Computed values

When CoCu [Pmm2] (+1.5% biaxial strain in the (001) plane) is calculated with MEAM (force field), the volume is 12 Å³ per atom. We ran PBE on HfWC2 [P4/mmm] (on the lattice of HfNbC2) and found that its calculated band gap is 0.0 eV. When vanadium carbide [P$\bar{6}$m2, no. 187] is calculated with MACE-MPA-0 (machine-learned potential), the lowest optical phonon at the zone centre (negative if imaginary) is 472.7 cm⁻¹. We ran r2SCAN on HfZr3S8 [P-4m2] and found that its calculated smallest direct gap is 1.121 eV. When CrWN2 [Pmm2] (+2% uniaxial strain along [010], other dimensions held) is calculated with PBE, the calculated band gap is 0.0 eV. We ran SevenNet-l3i5 (machine-learned potential) on SrNbO3 [Pnma] (remark: doubtful) and found that its volume is 14 Å³ per atom. Experimentally, SrNbO3 (Pnma) has a volume of 13.07 Å³/atom (diffraction). We ran LDA on rhombohedral Pb$_3$P$_2$O$_8$ (biaxial ε$_∥$ = +3%, (11$\bar{2}$0) plane) and found that its calculated smallest direct gap is 3.162 eV. We ran PBEsol on a 2D slab of MoSeTe and found that its calculated band gap is 1.4 eV.